Calculated properties

HSE06 run on (100)-oriented intermetallic TiAg4 surface in I4/m, 9.6 Å slab finished: calculated E_gap = 0.00 eV
r2SCAN run on RuCuZn2 in Fm-3m, (110) surface, 4.2 Å film finished: calculated E_gap = 0.00 eV
PBEsol+D3 run on Bi2OS2 in P4/nmm finished: calculated E_gap = 0.84 eV [experimental value: optical gap = 0.99 eV (from a Tauc plot that assumes a direct transition, at an unstated temperature, by diffuse reflectance, on a powder)]
HSE06 run on intermetallic Ca2Mg10AlGa3 in C2 finished: calculated E_gap = 0.00 eV